Ga2AlPAs2 (I-4m2), -3.6% biaxial strain in the (100) plane, other dimensions held by HSE06@PBE → calculated band gap 1.57 eV
Ta4AlTe8 (F-43m) by SevenNet-l3i5 (machine-learned potential) → energy of formation -0.37 eV/atom
Sc2Cd3SnO8 (Cm) by HSE06 hybrid DFT → calculated band gap 2.40 eV
tantalum diselenide (TaSe2) (P6_3/mmc) by DFT-LDA → volume 20.4 Å³/atom; vs observed: volume 21.58 Å³/atom (diffraction)
CaAl2Ge2 (P-3m1) by DFT (PBEsol) → density 3.732 g/cm³, mean distance to the nearest neighbour 2.636 Å, lattice constant a 4.176 Å, lattice constant c 7.050 Å, mean distance from the Ca site to its 6 nearest neighbours 3.014 Å; vs observed: a = 4.175, c = 7.173 Å (powder, X-ray diffraction)
BaSnHf2O6 (P4/mmm), under 10 GPa by r2SCAN meta-GGA → calculated smallest direct gap 3.615 eV
Sr2TiRuO6 (P4/mmm), under +4.5% shear between [100] and [001] by DFT (PBE) → mean distance to the nearest neighbour 2.113 Å, shortest distance from Sr to its first shell of neighbours 2.719 Å, longest distance from Sr to its first shell of neighbours 2.903 Å
PbRuO3 (Imma) by HSEsol → net moment 0.40 μB/atom
InGa2Al3P6 (Cm), uniaxial [001] strain of +0.8% by PBEsol+D3 → calculated band gap 1.35 eV
SnSi7 (P-43m), (001) in-plane biaxial strain of +0.5% by GFN1-xTB (tight binding) → volume 23.1 Å³/atom
cubic barium zirconate, R3m before relaxation by SevenNet-l3i5 (machine-learned potential) → volume 15.4 Å³/atom; vs observed: volume 14.73 Å³/atom (diffraction)
Cu4ICl3 (P-43m) by DFT (PBEsol) → lowest optical phonon at the zone centre (negative if imaginary) 36.11 cm⁻¹
4H-silicon carbide (P6_3mc), initially P63mc, polymorph 2 by PET-MAD-S 1.6 (machine-learned potential) → energy relative to the P3m1 structure 0.46 meV/atom
NbTi5C2N2 (C2), (001) in-plane biaxial strain of +1% by DFT (PBEsol) → volume 11.6 Å³/atom
L12 Pt3Ni (Pm-3m) by DFT (PBE) → volume 14.6 Å³/atom
K2FeSe2O6 (R-3m) by PBE+U → lattice constant a 5.676 Å, lattice constant c 18.84 Å
Al4PAs3 (Amm2) by DFT (PBE) → mean electron mass 0.31 m_e
CuSbS2O8 (Pm) by DFT (PBEsol) → lattice constant a 4.755 Å, lattice constant b 6.650 Å, lattice constant c 4.947 Å, density 4.055 g/cm³, mean distance to the nearest neighbour 1.578 Å, β of the conventional cell 98.82 °
Ge3Si (Cm), (001) in-plane biaxial strain of -3% by PET-MAD-S 1.6 (machine-learned potential) → energy relative to the unstrained cell 17.82 meV/atom, mean in-plane stress, positive in tension -4.478 GPa
SbInS2Te (Imm2) by HSE06@PBE → calculated smallest direct gap 0.632 eV
InAuS3 (C2/c), +1.2% biaxial strain in the (100) plane by DFT (PBE) → longest distance from In to its first shell of neighbours 2.950 Å, strain normal to the (100) plane -1.034 %
Ru3Ni (P-6m2), (0001) in-plane biaxial strain of +1% by PET-OMat-S (machine-learned potential) → energy relative to the unstrained cell 4.139 meV/atom, mean in-plane stress, positive in tension 4.932 GPa
CoNi7Al8 (Pmmm), +0.5% biaxial strain in the (001) plane by DFT (PBE) → longest distance from Ni to its first shell of neighbours 2.512 Å, strain normal to the (001) plane -0.616 %
GeSi9 (R3m) by r2SCAN+rVV10 → mean electron mass 0.26 m_e
CdO (F-43m), +2% biaxial strain in the (110) plane by DFT (PBEsol) → density 6.445 g/cm³, mean distance to the nearest neighbour 2.207 Å, shortest distance from O to its first shell of neighbours 2.207 Å, longest distance from O to its first shell of neighbours 2.210 Å, strain normal to the (110) plane -2.584 %; vs observed: unstrained CdO (Fm-3m): density 8.15 g/cm³ (293 K, crystalline)
Pt3Au5 (P4mm) by EAM (force field) (remark: without LO-TO splitting) → top optical phonon 137 cm-1
Ge4SSe3 (P4/mmm) by DFT-LDA → lowest optical phonon at the zone centre (negative if imaginary) -96.77 cm⁻¹
GeSi3C3Sn (P3m1) by DFT (PBEsol) → energy of formation 0.37 eV/atom
ReSSe (P6_3mc), under 1 GPa by PBE+D3(BJ) → volume 17.6 Å³/atom
Mn6AuZnN2 (P4/mmm) by DFT (PBE) (remark: doubtful: it includes the strain energy of another functional's geometry) → energy of formation -0.17 eV/atom
TiNbRu2 (Fm-3m), under 10 GPa by r2SCAN meta-GGA → volume 14.6 Å³/atom
InGaPAs (P3m1) by PET-OMat-S (machine-learned potential) → volume 25.2 Å³/atom